Simulation summary

compound, space group, case, theory, result, observed
CrYF6, "Fm-3m, no. 225", -, r2SCAN+U, "max. atomic moment 2.41 μ_B; magnetization 0.00 T; lowest energy among non-FM spin configurations, referenced to FM -1 meV per magnetic atom", -
AuO4I, "Cc, no. 9", -, DFT-PBE, net magnetic moment μ 0.00 μB per atom, -
SrBaPI, "P2_1/m, no. 11", -, DFT-r2SCAN, net magnetic moment μ 0.00 μB per atom, -
Co3NiLiO8, "R-3m, no. 166", -, DFT-r2SCAN, V/N 10.1 Å³ per atom, -
Sn5Rh9Fe5, "I-4, no. 82", -, DFT-PBE, net magnetic moment μ 0.99 μB per atom, -
InPaB2O6, "R-3, no. 148", -, DFT-r2SCAN, ρ 5.19 g cm⁻³; E_hull (compound itself excluded from the hull) 83 meV atom⁻¹; crystal binding energy relative to isolated atoms 6.52 eV per atom, -
Mn4N3, "P4/mmm, no. 123", -, DFT-r2SCAN, formation energy per atom -0.57 eV per atom, -
Hg2AgTlS4, "I-4, no. 82", -, r2SCAN+rVV10, formation energy per atom -0.20 eV per atom, -
Be2(BO3)Br, R32, -, DFT-PBE, net magnetic moment μ 0.00 μB per atom, -
RuCrBa2O6, "Fm-3m, no. 225", start: r²SCAN, DFT (r2SCAN), E_g (r2SCAN starting point of G0W0) 0.94 eV, -
IrSeBr, "P-3m1, no. 164", -, DFT-r2SCAN, formation energy per atom -0.37 eV per atom, -
stibivanite (VSb2O5), "C2/c, no. 15", -, r2SCAN+U, "max. atomic moment 0.70 μ_B; magnetization 0.00 T; lowest energy among non-FM spin configurations, referenced to FM -4 meV per magnetic atom", -
BaZn2BiSb, Pnma, -, DFT-HSE06, calculated electronic band gap 0.16 eV, -
TiThO4, "P2/c, no. 13", -, DFT-HSE06, calculated E_g (direct) 4.83 eV, -
NaCd4P3, R-3m, -, DFT-r2SCAN, calculated electronic band gap 0.39 eV, "NaCd4P3 (R-3m): band gap = 1.0 eV (nanostructure, diffuse reflectance)"
HfGeBr6, "R-3, no. 148", -, "an optimally tuned hybrid (PBE-based, with a spin-orbit correction)", "calculated E_g,dir − E_g,fund (OT hybrid functional) 0.22 eV", -